Computed values

* GeNiPtSi [Pmn2_1, no. 31]: PBEsol mean atomic volume 14.1 Å³ per atom
* Cd2SSe [R-3m, no. 166]: PBEsol mean atomic volume 20.8 Å³ per atom
* Bi6NaY [P4/mmm, no. 123]: PET-OMAD-S (machine-learned potential) mean atomic volume 29.1 Å³ per atom
* Ba2O6TiZr [P4/mmm, no. 123], -1.6% biaxial strain parallel to (110): rigid-ion Morse (force field) mean atomic volume 13.5 Å³ per atom
* AgZr3 [Pm-3m, no. 221]: AM05 mean atomic volume 20.6 Å³ per atom [lab value: AgZr3 (P4/mmm): volume = 20.78 Å³/atom (diffraction)]
* AlGaIn2O6 [P-6m2, no. 187], -1.5% biaxial strain parallel to (0001): MACE-MPA-0 (machine-learned potential) mean atomic volume 11.4 Å³ per atom
* MoSi6W2 [C222, no. 21], +1.5% biaxial strain parallel to (100): PBEsol mean atomic volume 13.6 Å³ per atom
* Ga3NP2 [P3m1, no. 156]: PET-MAD-S 1.6 (machine-learned potential) mean atomic volume 17.2 Å³ per atom